DFT results

With WC, we obtain for V2MnRu3 in P4/mmm (remark: not the ground state) a density of electronic states g(E) within roughly 0.2 eV on either side of the Fermi level of 0.818 states/eV per atom, a spin polarization near the Fermi level of 23.14 % and a maximum local spin moment of 3.276 μ_B.
Calculations on Ba3LaCu4 in P4/mmm (on the lattice of Ba3LaAu4) with DFT-r2SCAN yield an average nearest-neighbor distance of 3.185 Å and an average distance from the Cu site to the atoms in its nearest-neighbour shell of 3.257 Å.
With DFT-PBEsol, we obtain for V5Ge3 in P63/mcm a V/N of 13.7 Å^3/atom. In the lab, V5Ge3 (P63/mcm) shows a volume of 14.23 Å³/atom (diffraction).
Calculations on In7Sn5 in Pmm2 with WC yield a calculated E_g of 0.00 eV.
Calculations on InGa2BSb4 in R3m (at 1 GPa) with DFT-r2SCAN yield a density of electronic states g(E) within roughly 0.2 eV on either side of the Fermi level of 0.059 states/eV per atom.
Calculations on Ti2V3Mo in R-3m with DFT-PBEsol yield a calculated E_g of 0.00 eV.
Calculations on ordered Mg0.5Zn0.5S in P-4m2 (+0.75% biaxial strain in the (001) plane) with SCAN yield an energy difference ΔE with respect to the unstrained lattice of 0.602 meV atom⁻¹ and a mean in-plane stress σ_∥ (positive = tensile) of 0.666 GPa.
With DFT-HSE06, we obtain for HfTiNbGa in P4mm (on the lattice of HfTiNbSn) a calculated E_g of 0.00 eV.
Calculations on PdPtB in P2/m (+2.25% biaxial strain in the (001) plane) with PET-OMat-S (machine-learned potential) yield a V/N of 13.3 Å^3/atom.
With ωB97X, we obtain for ordered Rb0.25Li0.75GaH in Pm (remark: doubtful) a calculated smallest direct gap of 4.492 eV.
Calculations on Al8P5Sb3 in Amm2 with PET-OMat-S (machine-learned potential) yield a bulk modulus B_0 of 66 GPa.
Calculations on Nb4W2RuCu in R-3m with DFT-PBEsol yield a bulk modulus B_0 of 231 GPa.
With DFT-HSE06, we obtain for Y5Ti3N8 in R-3m a V/N of 12.3 Å^3/atom.
Calculations on SrAlO3 in Pm-3m with DFT (LDA) yield a density of electronic states g(E) within roughly 0.2 eV on either side of the Fermi level of 0.774 states/eV per atom.
Calculations on HfVRuNi in P4mm (on the lattice of HfTiRuNi) with DFT-PBEsol yield an average nearest-neighbor distance of 2.623 Å and a ⟨d_NN⟩ (V site, 8-fold coordination) of 2.583 Å.
Calculations on BaCrF6 in Fm-3m (spins 120° spiral) with DFT-PBEsol (remark: doubtful: the smearing may have much effect on the result) yield an energy relative to the ferromagnetically initialized state of 5.187 meV per Cr atom.